Simulation summary

Q: What does BEEF-vdW give for FeGa2Al6 (P-62m) (spins parallel)?
A: The magnetic moment per atom is 0.04 μB/atom.

Task: estimate the SevenNet-0+D3(BJ) (machine-learned potential) result for Pb3Sc4O9 (R3) (remark: without LO-TO splitting).
Answer: top zone-centre optical mode 706 1/cm

Task: estimate the HSE06+D3(BJ) result for 6R-Se<sub>2</sub>Ta (R3m) (at 1.5 GPa).
Answer: calculated band-gap energy 0.00 eV
In the lab, Se2Ta (2H, P63/mmc) at ambient pressure shows a band gap of 0 eV (a metal, no gap).

Task: estimate the SevenNet-0+D3(BJ) (machine-learned potential) result for ordered ZnAlSi<sub>0.5</sub>Ge<sub>0.5</sub>O<sub>4</sub>F (C2) (remark: without LO-TO splitting).
Answer: top zone-centre optical mode 926 1/cm

Q: What does PBEsol+DMFT give for CoFeGaZr (F-43m)?
A: The long-time d-shell moment in the paramagnet (maximum over sites) is 0.218 μ_B, the maximum equal-time d-shell moment is 1.699 μ_B and the quasiparticle mass enhancement factor m*/m<sub>b</sub> is 1.484.

Q: What does HSEsol give for M'-type LuO<sub>4</sub>Ta ((100)-plane biaxial strain: -2%)?
A: The calculated lowest direct bandgap is 5.787 eV.

Q: What does rVV10 give for C<sub>22</sub>H<sub>14</sub>N<sub>2</sub> (P2<sub>1</sub>/c) (at 3 GPa)?
A: The volume per atom is 8.1 Å3/atom.
In the lab, C22H14N2 (P21/c) at ambient pressure shows a volume of 9.59 Å³/atom (293 K, diffraction).

Task: estimate the MACE-MPA-0 (machine-learned potential) result for CuMo<sub>6</sub>Ti<sub>5</sub> (Immm).
Answer: lowest Γ-point phonon frequency excluding acoustic modes (imaginary reported as negative) 50.88 1/cm

Q: What does r2SCAN give for ordered Cd<sub>0.6</sub>Mg<sub>0.4</sub>Se<sub>0.8</sub>Te<sub>0.2</sub> (R3m)?
A: The elastic stiffness constant C<sub>13</sub> is 32.31 GPa, the elastic stiffness constant C<sub>33</sub> is 77.98 GPa, the elastic stiffness constant C<sub>44</sub> is 13.36 GPa, the Poisson's ratio (Voigt–Reuss–Hill average) is 0.352, the longitudinal wave velocity of the polycrystalline aggregate is 3.801 km/s and the shear sound speed (polycrystalline) is 1.817 km/s.

Q: What does HISS give for CoFeSi (Pnma) ((010)-plane biaxial strain: -1.2%)?
A: The calculated band-gap energy is 0.00 eV.

Q: What does r2SCAN+rVV10 give for S<sub>3</sub>Zr (P2<sub>1</sub>/m)?
A: The CBM effective mass is 0.74 mₑ.

Task: estimate the HSE06 result for OV<sub>3</sub> (I-42m).
Answer: calculated band-gap energy 0.00 eV

Q: What does r2SCAN give for Hf2Si2CGe3 (Cmm2)?
A: The heat of formation is 0.17 eV/atom.

Q: What does PBEsol give for Cs<sub>2</sub>PbSe<sub>6</sub>Sn (P1) ((001)-plane biaxial strain: +2%)?
A: The volume per atom is 35.6 Å3/atom.

Q: What does PBEsol give for Hg<sub>2</sub>PbSTe<sub>2</sub> (Imm2) (at the lattice parameters of PbCd<sub>2</sub>STe<sub>2</sub>)?
A: The m<sub>h</sub>* (harmonic average over directions) is 0.651 mₑ.

Q: What does LDA give for CGaHf<sub>3</sub> (Pm-3m)?
A: The incompressibility is 169 GPa.